Computed values

In experiments on SiO2 (P3221), the volume is 13.03 Å³/atom (diffraction).
Task: estimate the CHGNet 0.3.0 (machine-learned potential) result for SiO2 (Imma).
Answer: average volume per atom 19.0 Å³ per atom

Task: estimate the DFT (PBE) result for an isolated sheet of ordered W0.25Mo0.75O3 (+1% equibiaxial in-plane strain) (remark: doubtful).
Answer: valence band maximum below the vacuum level 8.67 eV